Crystal; Symmetry; System; experiment; Method; Remark; Highest phonon wavenumber at q = 0 (without LO–TO splitting) [1/cm]
B1 rubidium iodide; -; -; RbI (Fm-3m): highest zone-centre phonon = 76 cm⁻¹ (film, far-infrared transmission); PBEsol; without LO-TO splitting; 74
cubic zirconium(III) nitride; -; -; -; r2SCAN; without LO-TO splitting; 488
rock salt NaCl; -; at 4 GPa; NaCl (Fm-3m): highest zone-centre phonon = 164 cm⁻¹ (film, far-infrared transmission); PBEsol; without LO-TO splitting; 222
InScN2; P3m1; -; -; PBE; without LO-TO splitting; 549
B2 ZnY; Pm-3m; -; -; PET-OMat-S (machine-learned potential); without LO-TO splitting; 137
wurtzite aluminium arsenide; P6₃mc, No. 186; -; AlAs (zinc blende, F-43m): highest zone-centre phonon = 363 cm⁻¹ (Raman); PET-OMAD-S (machine-learned potential); without LO-TO splitting; 355
ZrNbSi2; R-3m; -; -; PBEsol; without LO-TO splitting; 384
hcp elemental magnesium; P6₃/mmc, No. 194; -; highest zone-centre phonon = 7.23 THz, or 241 cm⁻¹ (hcp, 290 K, Γ3+ mode, from force-constant fit to measured phonon data); PET-OMAD-S (machine-learned potential); without LO-TO splitting; 251